Calculated properties

## SrMg2Lu (P4/mmm)
DFT (r2SCAN) results
enthalpy of formation: 0.0 eV/atom

## K3Al2GaSb3H3 (Cm, #8)
DFT (r2SCAN) results
enthalpy of formation: -0.4 eV/atom

## ordered Nb2In0.5Ga0.5 (C2/m, #12)
AM05 results
enthalpy of formation: -0.1 eV/atom

## Ca2AgAuP2 (C2/m, #12)
PET-MAD-S 1.6 (machine-learned potential) results
enthalpy of formation: -0.9 eV/atom

## HfZr3Ta4N4 (I4mm, #107)
r2SCAN+SOC results
enthalpy of formation: -1.3 eV/atom

## TaGe (P-6m2, #187)
hybrid DFT (HSE06) results
enthalpy of formation: -0.2 eV/atom

## CsCP (R3m, #160)
LAK results
enthalpy of formation: 0.4 eV/atom

## V2AlC (R-3m, #166)
DFT (r2SCAN) results
enthalpy of formation: -0.5 eV/atom
observed: V2AlC (P63/mmc): formation enthalpy = -188 kJ/mol (give or take 0.037, at 298 K, from a reaction's equilibrium temperature)

## BeHg3Te4 (P-4m2, #115)
N12 results
enthalpy of formation: -0.1 eV/atom

## Ti3Cu4 (I4/mmm, #139)
AM05 results
remark: doubtful: it includes the strain energy of another functional's geometry
enthalpy of formation: -0.1 eV/atom
observed: formation enthalpy = -68 kJ/mol (calorimetry)

## Mg3Hg3S4Te2 (P3m1, #156)
DFT (LDA) results
enthalpy of formation: -0.6 eV/atom

## MgPtPdGe (Pmmm)
mBEEF results
enthalpy of formation: -0.7 eV/atom